Within PBE0, SrTaF7 (No. 160) is found to have a volume of 17.7 A^3/atom. Within r2SCAN, lithium iron arsenide (No. 129) is found to have a volume of 15.7 A^3/atom. Experiment gives it a volume of 14.94 Å³/atom (100 K, diffraction). YBiSe3 (No. 160) was studied in PBE, where its volume equals 30.8 A^3/atom. Within r2SCAN, TiAl2 (No. 191) is found to have a volume of 15.9 A^3/atom. In experiments on TiAl2 (Cmmm), the volume is 16.09 Å³/atom (diffraction). ordered Cs0.5Li0.5F (No. 46) was studied in r2SCAN, where its volume equals 17.5 A^3/atom. In the lab, Cs0.5Li0.5F (C2/c) shows a volume of 17.88 Å³/atom (diffraction). potassium hexafluoroniobate (No. 225) was studied in PBE, where its volume equals 24.6 A^3/atom. In the lab, KNbF6 (P-4c2) shows a volume of 16.85 Å³/atom (diffraction). Within r2SCAN, GdYSc4Al4 (No. 113) is found to have a volume of 22.7 A^3/atom. silver niobate (No. 146) was studied in r2SCAN, where its volume equals 12.3 A^3/atom. As measured, AgNbO3 (Pbcm) has a volume of 12.15 Å³/atom (292 K, diffraction). CuTiF7 (No. 74) was studied in r2SCAN, where its volume equals 13.5 A^3/atom. ordered Ba0.5Sr0.5MnAs2 (No. 31) was studied in r2SCAN, where its volume equals 24.6 A^3/atom. Within r2SCAN, Sr2CePtO6 (No. 12) is found to have a volume of 14.2 A^3/atom. Within r2SCAN+rVV10, Mo2CF2 (No. 164) is found to have a volume of 11.8 A^3/atom. Within r2SCANh, ZnHfTeO6 (P312) is found to have a volume of 11.3 A^3/atom. TmMg3TlPb3 (No. 166) was studied in r2SCAN, where its volume equals 26.1 A^3/atom. Cs13Fe4O17 (No. 1) was studied in r2SCAN+U, where its volume equals 23.6 A^3/atom. Within r2SCAN, CsBa2GaTe4 (I-42m) is found to have a volume of 39.5 A^3/atom. vacancy-ordered double perovskite potassium hexachlorohafnate was studied in HSEsol, where its volume equals 27.5 A^3/atom. Within r2SCAN, lithium aluminate (No. 12) is found to have a volume of 7.8 A^3/atom. Experimentally, LiAlO2 (P41212) has a volume of 10.43 Å³/atom (345 K, diffraction). Within optB86b-vdW, KTe2Cl (No. 63) is found to have a volume of 31.9 A^3/atom. Within PBE, LuYAl2O6 (Pmc21) is found to have a volume of 10.3 A^3/atom. Cs2SnAs2 (No. 72) was studied in HSE06, where its volume equals 40.7 A^3/atom. In experiments on Cs2SnAs2 (Ibam), the volume is 39.40 Å³/atom (diffraction). Within r2SCAN, ordered Zr0.5Ti0.5C (No. 166) is found to have a volume of 11.6 A^3/atom. vacancy-ordered double perovskite cesium hexachlororuthenate(IV) (No. 225) was studied in PBE, where its volume equals 32.6 A^3/atom. NiMnFe2O6 (No. 146) was studied in r2SCAN+U, where its volume equals 9.8 A^3/atom. Within r2SCAN+U, CoTcF6 (No. 148) is found to have a volume of 13.1 A^3/atom. Within r2SCAN, CoSeS (No. 31) is found to have a volume of 15.9 A^3/atom. Na2LiAgF6 (No. 225) was studied in r2SCAN, where its volume equals 12.6 A^3/atom. Within r2SCAN, RuBe4Si (No. 216) is found to have a volume of 8.9 A^3/atom. Within r2SCAN+rVV10, NaNi2S2 (No. 139) is found to have a volume of 16.0 A^3/atom. Within r2SCAN, CaMnFeGe2 (No. 119) is found to have a volume of 18.0 A^3/atom. BiSnO2I (No. 63) was studied in HSE06, where its volume equals 21.6 A^3/atom. Within r2SCAN, Ti5Al2 (Cmmm) is found to have a volume of 16.9 A^3/atom.